First-principles data

| formula | space group | system | method | remark | result | experiment |
|---|---|---|---|---|---|---|
| La$_{2}$CdCu | P4/mmm, #123 | - | DFT-r2SCAN | - | average volume per atom 27 A^3/atom | - |
| Cd$_{2}$Al | Cmmm, #65 | cell parameters taken from Zn$_{2}$Al | DFT-PBEsol | - | density of electronic states g(E) within roughly 0.2 eV on either side of the Fermi level 0.283 states/eV per atom | - |
| Al$_{2}$GaAs$_{3}$ | R3, #146 | - | PET-OMAD-S (machine-learned potential) | - | bulk modulus B 69 GPa | - |
| Zr$_{2}$CoSi$_{2}$ | C2/m, #12 | uniaxial [100] strain of -3%, laterally clamped | GAM | - | calculated energy band gap 0.0 eV | - |
| In$_{3}$VO$_{4}$ | Imm2, #44 | - | SG4 | - | calculated energy band gap 0.9 eV | - |
| Si3C | P-3m1 | - | DFT-PBEsol | - | length of lattice vector a 3.370 Å; lattice constant c 11.78 Å; crystallographic density D$_{x}$ 2.760 g/cm³; ⟨d$_{NN}$⟩ 2.017 Å | - |
| cubic BaF2 | Fm-3m | started as C2/m | HSE06+BSE | - | E$_{B}$ of the lowest-lying direct exciton 1.278 eV; lowest optically allowed excitonic transition energy 7.564 eV; BSE refractive index at 589 nm 1.626 | refractive index = 1.4 (approximate) |
| MgCd$_{2}$Sn$_{2}$Se$_{5}$ | R3m, #160 | - | rMS-RPBEl | - | density of electronic states g(E) within roughly 0.2 eV on either side of the Fermi level 0.029 states/eV per atom | - |
| BaTiO3 | Amm2 | +3% shear strain between [010] and [001] | DFT-PBEsol | without LO-TO splitting | ω$_{max}$(Γ) 527 cm-1 | unstrained BaTiO3 (Amm2): highest zone-centre phonon = 532 cm⁻¹ (Raman scattering) |
| rhombohedral graphite (C) | R-3m | - | optB88-vdW | - | average volume per atom 9 A^3/atom | volume = 8.74 Å³/atom (diffraction) |
| Zn$_{2}$SnGe$_{2}$O$_{8}$ | C2/m, #12 | - | MACE-MPA-0+D3(BJ) (machine-learned potential) | - | ΔE$_{f}$ -1.7 eV per atom | - |
| ordered Sr$_{2}$Si$_{0.5}$Ge$_{0.5}$O$_{4}$ | F222, #22 | strained +1.5% in shear between [100] and [001] | PET-OMat-S (machine-learned potential) | - | energy relative to the unstrained structure 0.343 meV/atom; shear stress 0.470 GPa | - |
| B2 AlIr | - | - | DFT (LDA) | - | density of electronic states g(E) within roughly 0.4 eV on either side of the Fermi level 0.334 states/eV per atom | - |
| Sr$_{4}$PbTeSe$_{4}$ | I4/m, #87 | - | DFT-PBEsol | - | ΔE$_{f}$ -1.7 eV per atom | - |
| Cd2Zn3O5 | R3m | - | DFT-HSE06 | - | ΔE$_{f}$ -1.3 eV per atom | - |
| MgSc2O4 | Imma | - | r2SCAN+D3(BJ)-ATM | - | average volume per atom 12 A^3/atom | - |
| Mg$_{2}$Y$_{3}$Sn | P$\bar{3}$m1, #164 | - | r2SCAN-L | - | average volume per atom 26 A^3/atom | - |
| Mg$_{2}$GeZn$_{2}$O$_{5}$ | R3m, #160 | cell parameters taken from Mg$_{2}$CdZn$_{2}$O$_{5}$ | HSEsol+SOC | - | calculated lowest direct bandgap 1.709 eV | - |
| Ca$_{2}$ZrO$_{4}$ | Pbam, #55 | - | DFT-r2SCAN | - | low-frequency dielectric constant 19 | - |
| VNbAs$_{2}$P$_{2}$ | Cm, #8 | - | DFT-r2SCAN | - | mean V-site bond distance (CN = 11) 2.726 Å | - |
| ordered Mg$_{0.125}$Zn$_{0.875}$O | P3m1, #156 | ε$_{biax}$ = +1.5% in the (0001) plane | DFT-PBEsol | - | softest optical mode frequency at q = 0 (negative if unstable) 87.27 cm-1 | - |
| ordered LaPdZn$_{0.5}$Hg$_{0.5}$Ga$_{2}$ | C222, #21 | - | DFT-HSE06 | doubtful: the cell and its end members may not have kept one structure | LaPdZnGa$_{2}$–LaPdHgGa$_{2}$ mixing energy (I$\bar{4}$m2 endmembers as reference) -3.615 meV/atom | - |
| ordered Hf$_{0.2}$Zr$_{0.8}$S$_{0.6}$Se$_{1.4}$ | P3m1, #156 | uniaxially strained by +3% along [11$\bar{2}$0] | CHGNet 0.3.0+D3(BJ) (machine-learned potential) | - | energy relative to the unstrained structure 2.466 meV/atom; uniaxial stress (tension positive) 1.078 GPa | - |
| PdCuAsO | P4/nmm | - | DFT-HSE06 | - | calculated energy band gap 0.0 eV | - |
| InGeSbS | P3m1 | - | rev-vdW-DF2 | - | average volume per atom 28 A^3/atom | - |
| Cs$_{2}$PbCl$_{3}$I | I4mm, #107 | - | DFT-r2SCAN | - | ΔE$_{f}$ -1.8 eV per atom | - |
| Ag$_{5}$Pd | R32, #155 | - | r2SCAN+D3(BJ) | - | density of electronic states g(E) within roughly 0.2 eV on either side of the Fermi level 0.264 states/eV per atom | - |
| PbLaS$_{2}$F | P4/nmm, #129 | - | DFT-r2SCAN | without LO-TO splitting | ω$_{max}$(Γ) 362 cm-1 | - |
| Mo$_{5}$IrAl$_{2}$ | P$\bar{4}$m2, #115 | - | SevenNet-0 (machine-learned potential) | - | second-order elastic constant C$_{44}$ 50.85 GPa; VRH Poisson's ratio 0.364; longitudinal sound velocity v$_{l}$ (polycrystalline) 5.985 km s⁻¹; aggregate shear-wave velocity V$_{S}$ 2.764 km s⁻¹; θ$_{D}$ from elastic constants 374.0 K | - |
| ScNbO$_{4}$ | C2/c, #15 | cell parameters taken from LuNbO$_{4}$ | DFT-PBEsol | without LO-TO splitting | ω$_{max}$(Γ) 764 cm-1 | - |
| K$_{2}$CdThTe$_{4}$ | P2/m, #10 | - | DFT-r2SCAN | - | softest optical mode frequency at q = 0 (negative if unstable) 19.52 cm-1; average electronic part of the relative permittivity 6.371; isotropically averaged refractive index n(λ → ∞) 2.524 | - |
| SrCaO2 | Pnma | - | SevenNet-0 (machine-learned potential) | - | average volume per atom 16 A^3/atom | - |